Calculated properties

Crystal; Case; observed; Functional; Result
AlAs; under an applied pressure of 2 GPa; -; DFT (PBEsol); directional harmonic mean hole mass ⟨1/mh*⟩⁻¹ 0.242 m_0
rutile-type SiO2; -; shear modulus = 220 GPa (ultrasonic sound velocities), Young's modulus = 536.2 GPa (stishovite), C11 = 453 GPa (stishovite (rutile structure), 298 K), C12 = 211 GPa (stishovite (rutile structure), 298 K); DFT (PBEsol); "directional harmonic mean hole mass ⟨1/mh*⟩⁻¹ 1.229 m_0; Hill shear modulus 209.8 GPa; E_VRH 508.0 GPa; elastic modulus C11 420.2 GPa; elastic modulus C12 197.0 GPa"